PET-MAD-S 1.6 (machine-learned potential) gives ordered Ga0.8Al0.2N (R-3m, rhombohedral) an E_f of -0.5 eV per atom. PBEsol predicts that ZnHg2MgSe4 (I-42m, tetragonal) (remark: doubtful: the gap is so narrow that the bands may be inverted) has a hole effective mass (harmonic mean over directions) of 0.108 m_e. LDA gives TeSe3 (P4/mmm, tetragonal) (+1.6% [001] uniaxial strain, lateral dimensions fixed) (remark: doubtful) a Fermi-surface average of v_F of 12.44 10⁵ m/s and an E_strained − E_unstrained of 2.136 meV atom⁻¹. PET-MAD-S 1.6 (machine-learned potential) predicts that NaSbSeTe (R3m) has a mean atomic volume of 29 Å³/atom. PBE+D3(BJ) predicts that CdI2-type hafnium(IV) selenide (+1.6% axial strain in the [11-20] direction) has a ⟨ε_⊥⟩ of -0.288 %. AM05 gives ilmenite-type magnesium metagermanate (at the lattice parameters of MgCoO3) a calculated smallest direct gap of 4.232 eV. In experiments on unstrained MgGeO3 (Pbca), the optical gap is 5.68 eV (polycrystal, 295 K, diffuse reflectance). PBEsol predicts that CdZnS2 (R3m) has a bulk modulus of 68 GPa. PBE gives AlInO3 (Pm-3m, cubic) a mean atomic volume of 10 Å³/atom. revPBE+D3(BJ) gives Cs2O6IBr (Cm) (-3% biaxial strain in the (001) plane) an E_strained − E_unstrained of 4.108 meV atom⁻¹ and a direction-averaged in-plane stress σ_ip (positive for tension) of -1.134 GPa. revPBE predicts that ZrNbTi2Si4 (Cmmm) has a density of electronic states g(E) within roughly 0.2 eV on either side of the Fermi level of 0.572 states/eV per atom. rev-vdW-DF2 predicts that NbFeTe4 (Pm, monoclinic) ((001) biaxial strain, ε = +3%) has a density of electronic states g(E) within roughly 0.4 eV on either side of the Fermi level of 0.732 states/eV per atom and a direction-averaged in-plane stress σ_ip (positive for tension) of 2.967 GPa. PBEsol predicts that a two-dimensional (2D) nanosheet of PbCr2GeI2 (biaxially strained in plane by +1%) (remark: doubtful) has an electron work function of 4.6 eV. LDA (VWN) gives MoPBr (P-6m2, hexagonal) a density of electronic states g(E) within roughly 0.2 eV on either side of the Fermi level of 0.867 states/eV per atom. PBE gives Nb3TaC3 (R3m, rhombohedral) an E_f of -0.6 eV per atom. PET-OMat-S (machine-learned potential) gives Mg2ZnPd (Fm-3m) a mean atomic volume of 17 Å³/atom. PBE predicts that Co2Ni2CuPd (P3m1) (-2% uniaxial strain along [0001]) has a magnetization M of 0.8 μB/atom. PBE gives NiCo2RuSi8 (C2/m, monoclinic) (12 GPa) a maximum first-shell bond length around nickel of 2.335 Å and a relative volume variation of -5.909 %. rev-vdW-DF2 gives W4Te7S (Cm) a W-site bond length averaged over the 6 nearest neighbours of 2.698 Å. LDA gives orthorhombic NiGe (Pnma) a mean atomic volume of 13 Å³/atom. Measurements on it find a volume of 13.40 Å³/atom (diffraction). rVV10 gives CdCl2-type nickelous chloride a magnetization M of 0.7 μB/atom. GW (G0W0@PBEsol) predicts that PbZrBa2O6 (Fm-3m, cubic) ((001) biaxial strain, ε = -3%) has a calculated bandgap of 3.4 eV. LDA gives CuNi2Co (C2/m, monoclinic) a magnetization M of 0.7 μB/atom. PBE+U predicts that Gd2BaSe4 (Pnma, orthorhombic) has an E_f of -2.2 eV per atom. MACE-MPA-0 (machine-learned potential) gives Co5PdGeSi5 (Pmm2, orthorhombic) a bulk modulus of 153 GPa.